Crystal  Space group  System  Theory  Remark  WF [eV]  lab value
CrB-type YGe  Cmcm  (110) surface, 12.0 Å film  PBE  -  2.48  -
MoNi3  Pmmn  (100) surface, 6.4 Å film  PBE  -  4.94  -
FeAl  Pm-3m  (110) surface, 4.0 Å film  PW91  -  4.38  -
SiTi(010) surface  Cmmm, #65  d_slab = 6.2 Å  PBEsol  -  3.66  -
Mo2N(11-20) surface  R-3m, #166  d_slab = 5.8 Å  PBE  -  4.05  Mo2N (phase not stated): work function 5.33 eV
B2CoNi(010) surface  Amm2, #38  d_slab = 8.6 Å  PBEsol  -  5.04  -
As2CrMn  -  (010)-oriented film, with a thickness of about 12 Å, orientation given in the ordered crystal's own axes  r2SCAN  doubtful  3.96  -
N2TiZr(11-20) surface  P-6m2, #187  d_slab = 4.6 Å  vdW-DF-cx  -  3.01  -
B1 SeY(001) surface  -  d_slab = 14.2 Å  optB86b-vdW  -  2.93  -
AgAuIn(11-20) surface  R3m, #160  d_slab = 6.2 Å  PBEsol  -  4.39  -
AgAl5  P2/m  (001) surface, 6.9 Å film  LDA  -  4.22  -
TiP-type AsHf(11-20) surface  -  d_slab = 3.8 Å  r2SCAN  -  4.63  -
AlNi  -  (11-20)-oriented film, around 8 Å thick, {110} surface in the parent cubic setting, substitutional Ga on the outermost Al sites  PBEsol  -  4.33  -
Ga2Ta3(100) surface  P4/mbm, #127  d_slab = 13.7 Å  PBEsol  -  4.45  -
Pd2GeSi  Pmc21  (010) surface, 12.5 Å film  r2SCAN  -  4.33  -
Ge2Si2TiZr(110) surface  F222, #22  d_slab = 4.4 Å  PBE  -  4.27  -
CoGeNiSi(010) surface  Pmc2_1, #26  d_slab = 5.8 Å  PBEsol  -  4.42  -
Zr3CN2  I4/mmm  (001) surface, 13.8 Å film  PBE  -  2.42  -
CaSi2Zr  -  (010)-oriented film, with a thickness of about 8 Å, orientation given in the ordered crystal's own axes  r2SCAN+SOC  -  3.67  -
HfSi2Ti(110) surface  P2_1/m, #11  d_slab = 6.0 Å  r2SCAN  -  3.33  -
PSi  -  C_P defect (site 2 of 3) in a sheet, site fraction 1/18  PBE  -  5.20  -
C  R-3m, #166  two-dimensional (2D) nanosheet, 4-layer stack  r2SCAN+rVV10  -  4.29  C (graphene, P63/mmc): work function 4.6 eV (monolayer)
AgSc  -  (110)-oriented film, ≈7-Å-thick layer  PBEsol  -  3.59  -
CaNiP2Zn(100) surface  I-4m2, #119  d_slab = 7.7 Å  r2SCAN  -  3.63  -
C2Nb4PS(11-20) surface  P-6m2, #187  d_slab = 6.6 Å  PBE  -  4.09  -
LiNb2O5(010) surface  Pmmn, #59  d_slab = 18.2 Å  r2SCAN  -  3.11  -
CoNiRu(11-20) surface  P3m1, #156  d_slab = 3.8 Å  vdW-DF-cx  -  4.10  -
NiSb2(100) surface  Pnnm, #58  d_slab = 10.4 Å  PBE  -  4.40  -
GeRu(110) surface  Pm-3m, #221  d_slab = 8.5 Å  LDA  doubtful  5.08  -
rock-salt LaTe  Fm-3m  (110) surface, 11.3 Å film  rVV10  -  3.05  -
Ti3CN2  P-3m1  (10-10) surface, 10.5 Å film  PBE  -  3.86  -
CrN5Nb4(110) surface  I4/mmm, #139  d_slab = 8.6 Å  HSE03  not the ground state; doubtful: this k-mesh is coarse for a metal  3.01  -